Calculated properties

* InAlO₃ (C2/m): DFT-PBE volume per atom 12.2 Å³ per atom
* HfZrTiMoSi₈ (P2): AM05 volume per atom 14.6 Å³ per atom
* SnSi₂O₆ (C2): DFT-r2SCAN volume per atom 14.0 Å³ per atom
* Pt2GeSi (P21/m): MACE-MPA-0 (machine-learned potential) volume per atom 15.9 Å³ per atom
* rhombohedral NaNbO₃ (R3c): SevenNet-0 (machine-learned potential) volume per atom 12.6 Å³ per atom; vs measured: volume 11.93 Å³/atom (84 K, diffraction)
* ordered Cd₀.₅Zn₀.₅O (Cmmm): DFT-PBEsol volume per atom 14.6 Å³ per atom
* Cd2ZnS3 (P3m1): Stillinger-Weber (force field) volume per atom 23.0 Å³ per atom
* TaNbW₂SSe₇ (Pm): GFN1-xTB (tight binding) volume per atom 18.2 Å³ per atom
* Si₄C₂SnGe (Pm): GFN1-xTB (tight binding) volume per atom 17.3 Å³ per atom
* Cd2Zn3S3Se2 (R3m): PET-OMat-S (machine-learned potential) volume per atom 23.9 Å³ per atom
* ZrNb₂CN₂ (Immm): DFT-PBEsol volume per atom 11.1 Å³ per atom
* zinc-blende Sn₀.₅Si₀.₅: DFT-PBE volume per atom 28.2 Å³ per atom
* RhPt (R3̄m): DFT-PBE volume per atom 14.8 Å³ per atom
* ZnTe (F-43m): DFT-PBE volume per atom 29.5 Å³ per atom; vs measured: volume 28.08 Å³/atom (diffraction)
* ordered Ge₀.₉Si₀.₁ (Cm): PET-OMat-S (machine-learned potential) volume per atom 23.5 Å³ per atom
* Nb₃Au (Fm3̄m): DFT-PBE volume per atom 17.9 Å³ per atom; vs measured: Nb3Au (Pm-3n): volume 17.56 Å³/atom (diffraction)
* CdHgSTe (P3m1): PET-OMat-S+D3(BJ) (machine-learned potential) volume per atom 30.0 Å³ per atom
* La₃TeS₂ (I4/mmm): WC volume per atom 27.5 Å³ per atom
* Co₃Fe₂Ni (Pmm2): MEAM (force field) volume per atom 11.3 Å³ per atom
* NaLiTaNbO6 (R3): SevenNet-0 (machine-learned potential) volume per atom 12.5 Å³ per atom
* BiSb3Te6 (Cm): PET-MAD-S 1.6+D3(BJ) (machine-learned potential) volume per atom 33.4 Å³ per atom
* TiVSi2 (Immm): DFT-PBEsol volume per atom 13.4 Å³ per atom
* Pb₄HfZrSn₂O₁₂ (Amm2): DFT-PBEsol volume per atom 14.0 Å³ per atom
* Be2Br3Cl (Cm): PET-OMAD-S+D3(BJ) (machine-learned potential) volume per atom 23.6 Å³ per atom